Simulation summary

compound	symmetry	system	expt.	functional	remark	result
AgCuAl	Ama2	-	-	r²SCAN	-	ρ_calc 7.640 g cm⁻³; average nearest-neighbour interatomic distance 2.595 Å; lattice parameter along the a axis 4.393 Å; lattice constant b 4.565 Å; unit-cell parameter c 8.602 Å; avg. NN distance at the Ag site (12 neighbors) 2.769 Å
Co4SnSi7	P-43m	-	-	r²SCAN	-	ρ_calc 5.710 g cm⁻³; average nearest-neighbour interatomic distance 2.320 Å; lattice parameter along the a axis 5.431 Å; mean bond length at the Si site for 4-fold coordination 2.339 Å; mean bond length at the Sn site for 4-fold coordination 2.451 Å
SrAu2Si2	I4/mmm	-	a = 4.37, c = 10.14 Å (ThCr2Si2 type, single crystal, X-ray diffraction)	r²SCAN	-	ρ_calc 8.998 g cm⁻³; average nearest-neighbour interatomic distance 2.656 Å; lattice parameter along the a axis 4.428 Å; unit-cell parameter c 10.12 Å; avg. NN distance at the Au site (4 neighbors) 2.589 Å
MgAl2GeN4	I-4	-	-	r²SCAN	-	ρ_calc 3.903 g cm⁻³; average nearest-neighbour interatomic distance 1.906 Å; lattice parameter along the a axis 4.445 Å; unit-cell parameter c 8.911 Å; avg. NN distance at the Al site (4 neighbors) 1.894 Å
Cs3RbCu2AsP	Pm	-	-	r²SCAN	-	ρ_calc 4.495 g cm⁻³; average nearest-neighbour interatomic distance 2.908 Å; lattice parameter along the a axis 6.368 Å; lattice constant b 6.311 Å; unit-cell parameter c 7.065 Å; conventional unit cell angle β 111.1 degrees
CaZnIn	I4/mmm	-	-	r²SCAN	-	ρ_calc 4.886 g cm⁻³; average nearest-neighbour interatomic distance 2.948 Å; lattice parameter along the a axis 4.472 Å; unit-cell parameter c 14.97 Å; avg. NN distance at the Zn site (8 neighbors) 2.982 Å
Mg2Cd2ZnSe5	Imm2	-	-	r²SCAN	-	ρ_calc 4.595 g cm⁻³; average nearest-neighbour interatomic distance 2.543 Å; lattice parameter along the a axis 4.210 Å; lattice constant b 21.18 Å; unit-cell parameter c 5.946 Å; avg. NN distance at the Zn site (4 neighbors) 2.486 Å
Zn2Y2Cu2As3P	Cm	-	-	r²SCAN	-	ρ_calc 6.036 g cm⁻³; average nearest-neighbour interatomic distance 2.527 Å; lattice parameter along the a axis 15.06 Å; lattice constant b 4.061 Å; unit-cell parameter c 7.031 Å; conventional unit cell angle β 117.8 degrees
ordered Ta0.5Nb1.5Mn	Fmm2	-	-	r²SCAN	-	ρ_calc 9.668 g cm⁻³; average nearest-neighbour interatomic distance 2.615 Å; lattice parameter along the a axis 5.098 Å; lattice constant b 8.737 Å; unit-cell parameter c 8.784 Å; mean bond length at the Nb site for 15-fold coordination 3.033 Å
HfV3Ru4	P4/mmm	-	-	PBEsol	-	ρ_calc 10.88 g cm⁻³; average nearest-neighbour interatomic distance 2.602 Å; lattice parameter along the a axis 4.263 Å; unit-cell parameter c 6.177 Å; avg. NN distance at the Hf site (8 neighbors) 2.697 Å
WTa3C4	Amm2	-	-	r²SCAN	-	ρ_calc 11.80 g cm⁻³; average nearest-neighbour interatomic distance 2.045 Å; lattice parameter along the a axis 3.383 Å; lattice constant b 6.746 Å; unit-cell parameter c 9.555 Å; avg. NN distance at the Ta site (4 neighbors) 2.083 Å
ordered Hf0.75Zr0.25O2	Pm	-	-	r²SCAN	-	ρ_calc 10.49 g cm⁻³; average nearest-neighbour interatomic distance 2.139 Å; lattice parameter along the a axis 5.550 Å; lattice constant b 3.325 Å; unit-cell parameter c 6.476 Å; conventional unit cell angle β 90.11 degrees
LuB2C2	I4/mcm	-	-	r²SCAN	-	ρ_calc 7.541 g cm⁻³; average nearest-neighbour interatomic distance 1.732 Å; lattice parameter along the a axis 5.298 Å; unit-cell parameter c 6.922 Å; avg. NN distance at the Lu site (16 neighbors) 2.661 Å
Ga5P2AsBi2	C2	-	-	r²SCAN	-	ρ_calc 6.050 g cm⁻³; average nearest-neighbour interatomic distance 2.454 Å; lattice parameter along the a axis 13.01 Å; lattice constant b 5.841 Å; unit-cell parameter c 9.199 Å; conventional unit cell angle β 134.8 degrees
Mg4Cu3AgAl4	P2/m	-	-	r²SCAN	-	ρ_calc 4.305 g cm⁻³; average nearest-neighbour interatomic distance 2.659 Å; lattice parameter along the a axis 5.226 Å; lattice constant b 5.240 Å; unit-cell parameter c 7.095 Å; conventional unit cell angle β 91.03 degrees
AgSn2Bi3	Cc	-	-	PBEsol	-	ρ_calc 7.368 g cm⁻³; average nearest-neighbour interatomic distance 2.810 Å; lattice parameter along the a axis 8.040 Å; lattice constant b 14.20 Å; unit-cell parameter c 8.135 Å; conventional unit cell angle β 109.3 degrees
Ba3Ga2O6	I4/mmm	-	-	r²SCAN	-	ρ_calc 6.328 g cm⁻³; average nearest-neighbour interatomic distance 2.160 Å; lattice parameter along the a axis 3.961 Å; unit-cell parameter c 21.65 Å; avg. NN distance at the Ga site (5 neighbors) 1.989 Å
WPd4	I4/m	-	-	r²SCAN	-	ρ_calc 13.68 g cm⁻³; average nearest-neighbour interatomic distance 2.714 Å; lattice parameter along the a axis 6.215 Å; unit-cell parameter c 3.831 Å; avg. NN distance at the Pd site (12 neighbors) 2.760 Å
NiAu3In2	P-3m1	-	-	r²SCAN	-	ρ_calc 13.79 g cm⁻³; average nearest-neighbour interatomic distance 2.769 Å; lattice parameter along the a axis 4.601 Å; unit-cell parameter c 5.775 Å; avg. NN distance at the Au site (14 neighbors) 3.055 Å
ordered Sr0.5Ca0.5F2	P4/nmm	2 + 2 superlattice	-	r²SCAN	-	ρ_calc 3.814 g cm⁻³; average nearest-neighbour interatomic distance 2.420 Å; lattice parameter along the a axis 3.963 Å; unit-cell parameter c 11.29 Å; mean bond length at the Ca site for 8-fold coordination 2.392 Å; mean bond length at the Sr site for 8-fold coordination 2.475 Å
HfV3Si2C2	P3m1	-	-	r²SCAN	-	ρ_calc 6.994 g cm⁻³; average nearest-neighbour interatomic distance 2.196 Å; lattice parameter along the a axis 3.035 Å; unit-cell parameter c 12.24 Å; avg. NN distance at the Si site (12 neighbors) 2.816 Å
PtAl3	R-3m	-	-	r²SCAN	-	ρ_calc 7.350 g cm⁻³; average nearest-neighbour interatomic distance 2.640 Å; lattice parameter along the a axis 2.944 Å; unit-cell parameter c 24.93 Å; avg. NN distance at the Al site (12 neighbors) 2.829 Å
Fr2Tl2I3Br	Pm	-	-	r²SCAN	-	ρ_calc 5.432 g cm⁻³; average nearest-neighbour interatomic distance 3.562 Å; lattice parameter along the a axis 9.011 Å; lattice constant b 5.204 Å; unit-cell parameter c 9.086 Å; conventional unit cell angle β 109.3 degrees
Rb2PdC2	P-3m1	-	a = 5.36 Å (295 K, synchrotron powder diffraction)	HSE06	-	ρ_calc 3.722 g cm⁻³; average nearest-neighbour interatomic distance 2.176 Å; lattice parameter along the a axis 5.421 Å; unit-cell parameter c 5.282 Å; avg. NN distance at the Rb site (12 neighbors) 3.534 Å
In3B2As5	Imm2	-	-	r²SCAN	doubtful: two programs disagree under PBEsol	ρ_calc 5.677 g cm⁻³
WTiZrSnS8	P-1	-	-	r²SCAN	-	ρ_calc 4.357 g cm⁻³; average nearest-neighbour interatomic distance 2.443 Å; lattice parameter along the a axis 6.886 Å; lattice constant b 7.068 Å; unit-cell parameter c 7.353 Å; mean bond length at the Sn site for 6-fold coordination 2.619 Å
ordered WS0.5Se1.5	P-1	-	-	r2SCAN+rVV10	-	ρ_calc 8.534 g cm⁻³; average nearest-neighbour interatomic distance 2.476 Å; lattice parameter along the a axis 6.547 Å; lattice constant b 6.745 Å; unit-cell parameter c 7.149 Å; avg. NN distance at the W site (6 neighbors) 2.537 Å
Mg2SiGeSe6	R3	-	-	r²SCAN	-	ρ_calc 4.726 g cm⁻³; average nearest-neighbour interatomic distance 2.516 Å; lattice parameter along the a axis 6.485 Å; unit-cell parameter c 18.04 Å; mean bond length at the Ge site for 6-fold coordination 2.564 Å; mean bond length at the Si site for 6-fold coordination 2.474 Å
SrPbN2	I-42d	-	-	r²SCAN	-	ρ_calc 7.266 g cm⁻³; average nearest-neighbour interatomic distance 2.290 Å; lattice parameter along the a axis 6.103 Å; unit-cell parameter c 7.923 Å; avg. NN distance at the Pb site (4 neighbors) 2.195 Å
arsenopyrite-type RuSbS	-	-	density 7.76 g/cm³ (arsenopyrite type, 298 K, X-ray density)	r²SCAN	-	ρ_calc 7.634 g cm⁻³; average nearest-neighbour interatomic distance 2.413 Å; lattice parameter along the a axis 6.217 Å; lattice constant b 6.157 Å; unit-cell parameter c 6.230 Å; conventional unit cell angle β 111.6 degrees
ordered Ti0.5Zr1.5Ga	Fmm2	-	-	r²SCAN	-	ρ_calc 6.587 g cm⁻³; average nearest-neighbour interatomic distance 2.764 Å; lattice parameter along the a axis 5.371 Å; lattice constant b 9.140 Å; unit-cell parameter c 9.469 Å; avg. NN distance at the Ti site (15 neighbors) 3.208 Å
K2BaMnBr6	P-3m1	-	-	HSE06	-	ρ_calc 3.028 g cm⁻³; average nearest-neighbour interatomic distance 2.883 Å; lattice parameter along the a axis 7.791 Å; unit-cell parameter c 7.823 Å; mean bond length at the K site for 9-fold coordination 3.757 Å